Computed values

Calculations on Al1 Pd1 Rh1 Zn1 in P4mm with PET-MAD-S 1.6 (machine-learned potential) yield a volume of 13.7 Å³ per atom.

With GAM, we obtain for K3 Na1 S2 in P-4m2 a bulk modulus of 20 GPa.

Calculations on Co3 Ni2 Pd1 in P-6m2 with r2SCAN yield a net moment of 1.25 μB per atom.

Calculations on strontium monoaluminate (SrAl2O4) in P21/m with SevenNet-0 (machine-learned potential) yield a bulk modulus of 137 GPa.

Calculations on In3 N1 P2 in P3m1 with r2SCAN yield a volume of 22.2 Å³ per atom.

Calculations on zinc-blende GaN in F-43m with TM yield a volume of 11.4 Å³ per atom. Experimentally, GaN (P63mc) has a volume of 11.52 Å³/atom (diffraction).

Calculations on Ba1 Ra1 S6 Sr4 in C2/m with HSE06 yield a mean distance from Ra to its 6 nearest neighbours of 3.215 Å and a mean distance from Ba to its 6 nearest neighbours of 3.176 Å.

Calculations on Cu4S3O in I-42m (at 2.5 GPa) with PBEsol yield a calculated band gap of 0.00 eV.